DFT results

Ga5GeSb3Te in P1
functional: r²SCAN+rVV10
calculated electronic band gap: 0.59 eV

Bi3TaO7 in C2221
functional: DFT-HSE06
calculated electronic band gap: 3.42 eV

pyrochlore Tb2Hf2O7
functional: DFT-HSE06
remark: 4f levels left out
calculated electronic band gap: 4.81 eV

RuW7Si16O48 in C2
functional: DFT-HSE06
calculated electronic band gap: 1.15 eV

antiperovskite Ca3SnO
functional: DFT-HSE06
calculated electronic band gap: 0.37 eV

Ni2Te4I in C2
functional: r²SCAN+rVV10
calculated electronic band gap: 0.00 eV

AgTh4Se3 in I4/mmm
functional: r²SCAN+rVV10
calculated electronic band gap: 0.00 eV

K2TlGdI6 in P2_1/c
functional: DFT-HSE06
calculated electronic band gap: 3.57 eV

BaB4S7 in Pmn2_1
functional: DFT-HSE06
calculated electronic band gap: 3.78 eV

BaCu2SnS4 in P3121
functional: DD-r²SCANH with spin-orbit coupling
calculated electronic band gap: 1.59 eV
lab value: band gap 1.88 eV (UV-vis diffuse reflectance)

Sr3(BO3)P in P6_3/mmc
functional: DFT-HSE06
calculated electronic band gap: 2.92 eV

Ag2GaAlTe4 in I-4
functional: DFT-HSE06
calculated electronic band gap: 1.59 eV

trirutile Cr2WO6
functional: DFT-HSE06
calculated electronic band gap: 2.89 eV

Ca5VO6 in C2/m
functional: DFT-HSE06
calculated electronic band gap: 3.13 eV

K16ZrSi7Se8S16 in Cm
functional: r²SCAN+rVV10
calculated electronic band gap: 2.60 eV

Sr5Mn5O13 in P4/m
functional: r²SCAN+rVV10
calculated electronic band gap: 0.84 eV